At the PBE level, monoclinic ordered TiSi0.875Ge0.125 (space group P2/m, #10) (-2.4% uniaxial strain along [100]) shows a DOS within ~0.4 eV of EF of 0.597 states/eV per atom and a uniaxial stress (tension positive) of -2.155 GPa.
According to LDA, rhombohedral ordered Cd0.5Zn0.5SnO3 (space group R3, #146) (+0.75% biaxial strain in the (10-10) plane) has an atomic volume of 11.9 Å³ per atom.
At the PBEsol level, Hg3S2Se (space group P3m1) shows a formation enthalpy of -0.18 eV per atom.
At the MACE-MPA-0 (machine-learned potential) level, trigonal Al3N2As (space group P3m1, #156) shows a formation enthalpy of -0.89 eV per atom.
At the PBE+D3(BJ) level, In4Te2SeS (space group P3m1) (+3% biaxial strain in the (0001) plane) shows a strain component in the direction normal to (0001) of -2.396 %.
According to PBEsol+D3, scheelite-type NaO4I has an atomic volume of 13.6 Å³ per atom. In the lab, it shows a volume of 14.18 Å³/atom (diffraction).
According to PBEsol, orthorhombic VNbO4 (space group Cmmm, #65) (+1% biaxial strain in the (010) plane) has a DOS within ~0.2 eV of EF of 0.576 states/eV per atom, a spin polarization near the Fermi level of 83.79 %, a largest atomic spin magnetic moment of 1.521 Bohr magnetons, an elastic strain energy of 3.502 meV per atom and a direction-averaged in-plane stress σip (positive for tension) of 5.323 GPa.
According to PBE+D3(BJ), monoclinic ordered Cd0.5Zn0.5PS3 (space group C2, #5) (-1% biaxial strain in the (001) plane) has a longest Zn–X distance (X = first-shell neighbor) of 2.547 Å and a strain component in the direction normal to (001) of 0.388 %.
At the PBEsol level, orthorhombic GaAl11 (space group Amm2, #38) (+1.12% shear strain between [010] and [001]) shows a DOS within ~0.4 eV of EF of 0.387 states/eV per atom, an elastic strain energy of 0.076 meV per atom and a tangential stress of 0.230 GPa.
According to Tersoff (force field), monoclinic ordered Si0.5Ge0.5 (space group Pm, #6) has an atomic volume of 21.3 Å³ per atom.
At the rigid-ion Morse (force field) level, orthorhombic ordered Sn0.75Ge0.25O2 (space group Pmmm, #47) shows an atomic volume of 11.3 Å³ per atom.
According to PBEsol, tetragonal Ga3As2Sb (space group I-4m2, #119) (on the lattice of Al3As2Sb) has an elastic stiffness constant C44 of 45.52 GPa, a polycrystalline Poisson's ratio ν (Hill average) of 0.255, a polycrystalline longitudinal elastic wave velocity vl of 4.546 km s⁻¹, an aggregate shear-wave velocity VS of 2.609 km s⁻¹ and a θD^el of 295.4 K.
At the r2SCAN+D3(BJ) level, hexagonal ordered Sr0.5Ca0.5O (space group P-6m2, #187) shows an electron effective mass of 0.78 m_0.
According to PBE+D3(BJ), rhombohedral ordered In0.5Ga0.5Se0.5Te0.5 (space group R3m, #160) (+1.5% biaxial strain in the (0001) plane) has a strain component in the direction normal to (0001) of -1.074 %.
According to PBEsol, rhombohedral Sn6C5Ge (space group R3, #146) (remark: doubtful: the gap is so narrow that the bands may be inverted) has an orientationally averaged effective hole mass (harmonic average) of 0.142 m_0.
According to GFN1-xTB (tight binding), 4H-SiC (space group P63mc) has a calculated band-gap energy of 2.42 eV. As measured, SiC (P63mc) has a band gap of 3.2 eV (4H, 298 K).
According to LDA, cubic PdSiC (space group F-43m, #216) has a formation enthalpy of 1.09 eV per atom.
At the PET-OMAD-S (machine-learned potential) level, orthorhombic SiO2 (silica) (space group Ima2, #46) shows an atomic volume of 18.2 Å³ per atom. Measurements on SiO2 (P3221) find a volume of 12.55 Å³/atom (diffraction).
At the MACE-MPA-0 (machine-learned potential) level, Ta10Ge3Si3 (space group Fmm2) (+0.8% uniaxial strain along [100]) shows an elastic strain energy of 1.003 meV per atom and a uniaxial stress (tension positive) of 2.480 GPa.
According to HSE06, an atomically thin sheet of ordered GeS0.5Se0.5 (+4% uniaxial strain along a shortest lattice vector, other dimensions held) has an ionization energy of 5.02 eV.
According to PBEsol, tetragonal Hf3SnO8 (space group P-4m2, #115) has a mass per unit volume of 9.845 g/cm3, a mean nearest-neighbour distance of 2.045 Å, a lattice parameter along the a axis of 3.556 Å, a unit-cell parameter c of 10.43 Å and a mean bond length between the Sn site and its 4 nearest neighbours of 2.055 Å.
According to r2SCAN, CsCl-type VRu has an atomic volume of 13.6 Å³ per atom. Experiment gives it a volume of 13.37 Å³/atom (diffraction).
According to HSE06, an atomically thin sheet of ZrSnSSe3 (remark: doubtful) has an electron affinity of 5.80 eV.
At the r2SCANh level, orthorhombic Ca2TiSnO6 (space group Amm2, #38) shows a calculated minimum direct energy gap of 4.613 eV.